compound; space group; case; functional; remark; result; expt.
ordered Ga₁.₅Al₀.₅O₃; Cm, No. 8; -; HSE06; -; calculated smallest direct gap 4.65 eV; Ga1.5Al0.5O3 (alloy, monoclinic beta, C2/m): band gap = 5.15 eV (film, XPS energy loss onset)
HfTiSn2O6; R3; -; HSE06; -; calculated bandgap 2.42 eV; -
KBaCu2Sb2; Pnnm; -; r²SCAN+rVV10; -; "rigidity modulus 25 GPa; Young's modulus E 62 GPa"; -
δ-hafnium(III) nitride; -; -; G₀W₀@r²SCAN; -; "excited-electron lifetime at 2 eV from one-shot GW 8.5 fs; G0W0 electron inelastic mean free path at 2 eV 9.1 nm; G0W0 electron inelastic mean free path at 5 eV 1.4 nm; G0W0 quasiparticle lifetime of holes 2 eV below the Fermi level 6.7 fs; hot-hole inelastic mean free path λh at 2 eV from one-shot GW 6.8 nm"; -
NaGaSnP₂; P6₃mc, No. 186; -; HSE06; -; calculated bandgap 1.18 eV; -
RhIrSe₃(001) slab; P2₁/c, No. 14; -; r²SCAN+rVV10; -; ionisation energy 4.89 eV; -
MnIrSn; Cmcm; -; r2SCAN; -; atomic volume 17.2 Å3/atom; MnIrSn (F-43m): volume = 19.69 Å³/atom (diffraction)
silicon(IV) oxide(010) slab; C2, No. 5; -; r2SCAN; -; surface energy σ 2.26 J/m^2; SiO2 (phase not stated): mean surface energy = 0.2577 J/m² (powder, filler surface in air, sum of dispersion and polar components, gravimetric wetting measurement)
Zn₄CoS₅; I-4, No. 82; temperature: 300; r2SCAN; without scattering by spins; "maximum directional lattice thermal conductivity at 300 K from the Boltzmann transport equation with r2SCAN 36.54 W/mK; Tr(κL)/3 of the isotopically pure material at 300 K (BTE, r2SCAN functional) 39.27 W/mK; r2SCAN phonon thermal conductivity in the a direction at 300 K from Boltzmann transport theory 36.54 W/mK; BTE-calculated b-direction phonon thermal conductivity κph at 300 K in r2SCAN 36.54 W/mK; κL along c at 300 K (r2SCAN-BTE) 34.78 W/mK"; -
Mg₃AlO₂; P6₃/mmc, No. 194; spin-orbit: if heavy; r2SCAN; -; "ρph(300 K) along the best-conducting direction (r2SCAN, SOC-corrected where applicable) 5.91 uOhm cm; ρ_max/ρ_min over directions (r2SCAN, SOC-corrected where applicable) 70.71; ρph(77 K) from Ziman's formula (r2SCAN, with any SOC correction) 0.86 uOhm cm; d ln ρe-ph/dT at T = 300 K (r2SCAN, SOC-corrected where applicable) 0.399 % per K; electron Drude lifetime τD at T = 300 K from r2SCAN, with spin–orbit correction if any 16.1 fs; Drude plasma frequency from r2SCAN, SOC-corrected where applicable 5.87 eV"; -
CaLaSiI₃; P-3m1, No. 164; point defect Oᵢ; r2SCAN; -; "single-atom oxygen binding energy in the host 4.37 eV; change in cell volume induced by one extra oxygen atom 13.7 Å3; change in total magnetic moment of the cell on adding one O atom 0.00 Bohr magnetons"; -
V₂WO₈; Cmm2, No. 35; -; r²SCAN+rVV10; -; atomic volume 12.7 Å3/atom; -
GeSbSe; Pnna, No. 52; carriers: electrons; HSE06; -; "minimum vertical separation between the two lowest conduction bands near the CBM (HSE06, up to 5 eV) 0.06 eV; HSE06 limited electron DOS mass 0.81 m₀"; -
gamma-MoC; P-6m2; -; r2SCAN; -; B0 364 GPa; -
Au₃NbTe₄; Fmm2, No. 42; -; r²SCAN's bands fitted to HSE06's (with spin-orbit coupling); -; Eg used (HSE06+SOC) 0.77 eV; -
Sn3Ge; Pna21; temperature: 300, bands: hse06, doping: 20; r²SCAN's bands fitted to HSE06's (with spin-orbit coupling); -; Eg used (HSE06+SOC, < 0 for band overlap) -0.01 eV; -